With HSE06, we obtain for MgScNO (P4/mmm) (at 6 GPa) a theoretical smallest direct gap of 1.974 eV.
With CAM-B3LYP, we obtain for Na2TlInF6 (R3) (+1.5% shear strain between [0001] and [11-20]) a theoretical smallest direct gap of 8.442 eV.
Experiment gives Mg0.25Zn0.75O (alloy, P63mc) a band gap of 3.83 eV (film, optical absorption). Calculations on ordered Mg0.25Zn0.75O (R-3m, #166) (at 8 gigapascals) with LDA yield a theoretical smallest direct gap of 1.859 eV.
Experiment gives GaAl2N3 (alloy, P63mc) a band gap of 4.87 eV (film, optical transmittance and reflectance). With HSE06, we obtain for GaAl2N3 (Imm2, #44) a theoretical smallest direct gap of 4.591 eV.
With DD-r2SCANH+SOC, we obtain for ordered AuBr0.5I0.5 (P-42_1m, #113) (-0.5% [110] uniaxial strain) a theoretical smallest direct gap of 2.745 eV.
Calculations on LiCaAs (P6_3/mmc, #194) with revTPSS yield a theoretical smallest direct gap of 1.480 eV.
With PBEsol, we obtain for CsKNa2Se2 (P4mm) a theoretical smallest direct gap of 1.999 eV.
With DD-r2SCANH, we obtain for AgSbSe2 (Pnma, #62) (lattice fixed to that of AgSbS2) a theoretical smallest direct gap of 1.518 eV.
Calculations on GaAl2BP4 (R3m, #160) with HSE06 yield a theoretical smallest direct gap of 1.789 eV.
With r2SCAN, we obtain for ordered Sr0.5Ca0.5SnTe0.5S1.5 (Pm, #6) a theoretical smallest direct gap of 1.238 eV.
Calculations on RbNa2CuS2 (I4/mmm) with PBEsol yield a theoretical smallest direct gap of 2.259 eV.
With HISS+SOC, we obtain for CaMgBiCl (R-3m, #166) a theoretical smallest direct gap of 1.715 eV.
As measured, ZnTe (P63mc) has a band gap of 2.3 eV (nanostructure, micro-photoluminescence of single nanowires at room temperature). With HSE06, we obtain for wurtzite ZnTe a theoretical smallest direct gap of 2.192 eV.
Calculations on Mg6ZnO7 (I4/mmm, #139) with mBJ yield a theoretical smallest direct gap of 5.908 eV.
Calculations on AlPSnS (P3m1) with LDA yield a theoretical smallest direct gap of 0.580 eV.
Experimentally, LaLuO3 (Pnma) has an optical gap of 5.6 eV (at an unstated temperature, on a single crystal). Calculations on orthorhombic LaLuO3 (under biaxial strain of +2% in the (001) plane) with r2SCAN yield a theoretical smallest direct gap of 4.737 eV.